Computed values

| compound | space group | lab value | method | remark | net magnetic moment per formula unit [μB] | largest atomic moment [μB] |
|---|---|---|---|---|---|---|
| γ′-Ni3Al | - | ordered moment = 0.075 μB (cubic Cu3Au type (L1_2), for Ni, magnetisation) | r2SCAN+rVV10//rev-vdW-DF2 | only collinear orders in a small cell were searched | 0.91 | 0.33 |
| Nb12O29 | C2/m | - | rev-vdW-DF2 | has imaginary modes; open d shells are described poorly without a U; only collinear orders in a small cell were searched | 0.85 | 0.13 |